[PBEsol] Sc4C2SSe (P-6m2): volume per atom = 15.4 Å³/atom
[BEEF-vdW] Mo4S5Se3 (Pm) (remark: doubtful: it relaxed to a cell whose proportions differ from the given one's by over 8%): volume per atom = 21.3 Å³/atom
[OFR2] Sc4GaAs5 (Imm2): volume per atom = 26.7 Å³/atom
[PBEsol] MgZn4Te2Se3 (P1): volume per atom = 25.3 Å³/atom
[r2SCAN] CsRbLiGaH6 (P3m1): volume per atom = 15.4 Å³/atom
[PET-OMat-S (machine-learned potential)] PtSi2 (Fm-3m): volume per atom = 16.6 Å³/atom
[HSE06] GePb9 (R3m): volume per atom = 39.8 Å³/atom
[PET-OMAD-S (machine-learned potential)] ZnAlPSe (R3m), (0001) biaxial strain, ε = +1.6%: volume per atom = 21.8 Å³/atom
[LDA] Ga2Al4P5As (P3m1): volume per atom = 20.4 Å³/atom
[PET-OMat-S (machine-learned potential)] Co2AlSi2 (P-3m1), (10-10) biaxial strain, ε = +0.75%: volume per atom = 12.6 Å³/atom
[rev-vdW-DF2] ZnCd2HgS4 (P-42m): volume per atom = 24.5 Å³/atom
[HSE06] barium zirconium oxide (P63/mmc): volume per atom = 15.3 Å³/atom [lab value: BaZrO3 (Pm-3m): volume = 14.73 Å³/atom (diffraction)]
[AM05] Zn3SSe2 (P3m1): volume per atom = 21.5 Å³/atom
[r2SCAN-L] Ta3NbVN5 (P3m1): volume per atom = 10.5 Å³/atom
[LDA] Ca2PtGaO6 (R-3), at 4 GPa: volume per atom = 10.7 Å³/atom
[SevenNet-0+D3(BJ) (machine-learned potential)] AgSCO3F3 (R-3): volume per atom = 14.4 Å³/atom [lab value: volume = 14.78 Å³/atom (100 K, diffraction)]